Simulation summary

When BaSrTl2I6 (space group R3) is calculated with PET-MAD-S 1.6+D3(BJ) (machine-learned potential), the atomic volume is 48.8 Å³ per atom. As measured, SnWO4 (Pnna) has a volume of 13.65 Å³/atom (diffraction). When alpha-SnWO₄ is calculated with HSE06, the atomic volume is 13.9 Å³ per atom. We ran rVV10 on Fe2As2N3Br3 (space group P1) (on the lattice of Fe2P2N3Br3) and found that its maximum local spin moment is 2.828 μB. When rock-salt ZrN (space group Fm3̄m, no. 225) is calculated with LDA, the density of electronic states g(E) within roughly 0.4 eV on either side of the Fermi level is 0.317 states/eV per atom. When Kr (space group Fm3̄m, no. 225) is calculated with r²SCAN+D3(BJ), the atomic volume is 46.3 Å³ per atom. We ran rVV10 on C₁₀H₁₀Cl₂HgN₆O₂ (space group P1̄, no. 2) (under 6 GPa pressure) and found that its electron effective mass is 4.05 m0. We ran PET-OMat-S (machine-learned potential) on HfTaO4 (space group C2/m) and found that its atomic volume is 14.0 Å³ per atom. When Zn₃Hg₄Te₇ (space group R3m, no. 160) (14% unlike-species pairs, R3m ordering) is calculated with N12 (remark: doubtful: it includes the strain energy of another functional's geometry), the formation energy is -0.24 eV per atom.